MS2 gives Ba2BiNbO6 in P4/mmm a calculated bandgap energy of 0.00 eV. Experiment gives Ba2BiNbO6 (double perovskite, R-3) a band gap of 2.8 eV (film, 300 K, UV-vis-NIR absorption).
HSE06+D3(BJ) predicts that BaHgPbSe₃ in P6̄ (P = 4 GPa) has a calculated bandgap energy of 0.00 eV.
PET-OMAD-S (machine-learned potential) gives Nb2S3Se in P-3m1 (remark: doubtful: it includes the strain energy of another functional's geometry) a formation energy from the elements of -1.06 eV atom⁻¹.
SevenNet-0 (machine-learned potential) gives Pd₃Ni₅ in Pm (-2.4% biaxial strain parallel to (001)) a cell volume per atom of 12.7 A^3/atom.
LDA gives GaAlAs2 in Cm a closest interatomic contact involving gallium of 2.422 angstrom.
PBE gives SiGe in P21/m a calculated lowest direct band-gap energy E_dir of 0.671 eV.
B3LYP gives SnCSi₆ in P4̄2m (+0.75% [001] uniaxial strain) (remark: doubtful: the k-points may have missed a band edge, or a crossing of bands) a calculated bandgap energy of 0.83 eV.
rev-vdW-DF2 gives ordered LaSe₀.₇₅S₀.₂₅ in Pm3̄m (remark: doubtful) a D(E) averaged from about 0.2 eV below to about 0.2 eV above E_F of 0.511 states/eV per atom.
HSE06@PBE predicts that wurtzite AlN in P63mc (+3.6% shear strain between [0001] and [11-20]) has a calculated lowest direct band-gap energy E_dir of 5.562 eV. In experiments on unstrained AlN (wurtzite, P63mc), the band gap is 6.2 eV (298 K).
GFN1-xTB (tight binding) gives MoTiS₄ in Cmmm a lowest zone-centre optic mode frequency (negative when imaginary) of 33.09 cm^-1.
PBE+D3(BJ) predicts that MoReS₂Se₂ in P6̄m2 (+1% biaxial strain parallel to (0001)) has a D(E) averaged from about 0.2 eV below to about 0.2 eV above E_F of 0.445 states/eV per atom, an energy difference ΔE with respect to the unstrained lattice of 1.861 meV per atom and an avg. in-plane stress (+ = tension) of 1.704 GPa.
r²SCAN+rVV10 gives SmPd₂Ga₂ in I4/mmm a D(E) averaged from about 0.2 eV below to about 0.2 eV above E_F of 1.228 states/eV per atom, a spin polarization ratio near the Fermi energy of 64.11 % and a largest local magnetic moment (spin contribution) of 5.359 Bohr magnetons.
PBE gives CrFeB in Fmmm a theoretical density of 7.283 g/cm^3, a ⟨d_NN⟩ of 2.145 angstrom, a lattice parameter along the a axis of 4.187 angstrom, a b-axis lattice constant of 7.057 angstrom, a c-axis lattice parameter of 7.325 angstrom and an avg. NN distance at the Cr site (15 neighbors) of 2.494 angstrom.
PBEsol gives Na₂HCl in R3̄m (-2.4% biaxial strain parallel to (0001)) (remark: without LO-TO splitting) a highest phonon wavenumber at q = 0 (without LO–TO splitting) of 682 cm^-1.
LDA predicts that AlBNAs in P6̄m2 has a lowest zone-centre optic mode frequency (negative when imaginary) of -73.91 cm^-1.
PBE predicts that HgZnS2 in P63mc (+0.75% uniaxial strain along [1-100]) has an electron band mass of 0.06 mₑ.